Simulation summary

MS0 gives V₄CrRu (#123) (with the lattice vectors of V₄WRu) a density of states within about 0.2 eV of the Fermi level of 0.637 states/eV per atom.

rVV10 predicts that TaNbPdS6 (Cm) has a density of states within about 0.2 eV of the Fermi level of 0.156 states/eV per atom.

SevenNet-l3i5 (machine-learned potential) predicts that AlB2-type ZrB2 (P6/mmm) (+1% uniaxial strain along [0001]) has an energy relative to the unstrained cell of 1.163 meV/atom and a uniaxial stress, positive in tension of 3.578 GPa.

HSE06 predicts that Pt₄Pd₄Ga (#139) has a calculated band gap of 0.0 eV.

PBEsol+DMFT gives Y₂TiFe₃Ge₄ (#21) (with the lattice vectors of Y₂MnFe₃Ge₄) a calculated band gap of 0.0 eV.

OFR2 predicts that ZrNiGe₄ (#123) has a density of states within about 0.2 eV of the Fermi level of 0.438 states/eV per atom.

PET-OMat-S (machine-learned potential) gives Cu₃Pd₃C₂ (#155) (remark: without LO-TO splitting) a highest zone-center phonon frequency of 582 cm⁻¹.

PBEsol predicts that MgAuSb (#186) has a bulk modulus of 69 GPa.

r2SCAN predicts that Sc₂PdCu (#123) has an elastic Debye temperature of 332.5 K.

optB88-vdW predicts that AgHSe (#9) has a volume of 19 Å³ per atom.

r2SCAN predicts that HfTa₃CN₂ (#44) has a density of 14.68 g/cm³, a mean distance to the nearest neighbour of 2.175 Å, a lattice constant a of 4.447 Å, a lattice constant b of 4.464 Å, a lattice constant c of 8.679 Å and a mean distance from the Ta site to its first shell of neighbours of 2.211 Å.

PBEsol gives RuRh (P-3m1) (+3% uniaxial strain along [11-20]) a calculated band gap of 0.0 eV.

TASK predicts that Cd₇HgS₆Se₂ (#156) has a calculated band gap of 1.5 eV.

PBEsol predicts that TaMnPd₆ (#123) (at 10 GPa) has a change in volume of -4.287 %.

As measured, CoSi2 (Fm-3m) has a formation enthalpy of -0.356 eV/atom (298 K). revTPSS gives CoSi₂ (#140) (remark: doubtful: it includes the strain energy of another functional's geometry) a formation energy of -0.5 eV per atom.

PET-OMat-S (machine-learned potential) gives Cu₂CdSiSSe₃ (#8) a volume of 22 Å³ per atom.

PBEsol gives Sn₂Si₄C₃Ge₃ (#25) (-2% biaxial strain parallel to (010)) a density of states within about 0.4 eV of the Fermi level of 0.105 states/eV per atom, an energy relative to the unstrained cell of 8.137 meV/atom and a mean in-plane stress, positive in tension of -3.534 GPa.

PBEsol gives Ge₂SiN₄ (#227) (-0.75% biaxial strain parallel to (001)) a static dielectric constant of 15.

revTPSS predicts that PbFe₂Cl₆ (#162) has a net magnetic moment of 0.9 μB per atom.

Experiment gives unstrained C7H5Br2NO2 (P-1) a volume of 12.35 Å³/atom (293 K, diffraction). HSE06+D3(BJ) predicts that C₇H₅Br₂NO₂ (#2) (under uniaxial strain of +3% in the [001] direction) has a volume of 12 Å³ per atom.

PBEsol predicts that Ti₄FeCu₃ (#123) has a volume of 14 Å³ per atom.

r2SCAN gives MgRuCo₂C (#123) ((001) plane strained biaxially by +3%, remaining dimensions unchanged) a calculated band gap of 0.0 eV.

r2SCAN+D3(BJ) gives TiZr₃SSe₇ (#156) a calculated smallest direct gap of 0.418 eV.

r2SCAN+SOC predicts that Zr6ZnBi2 (P-62m) has a volume of 23 Å³ per atom.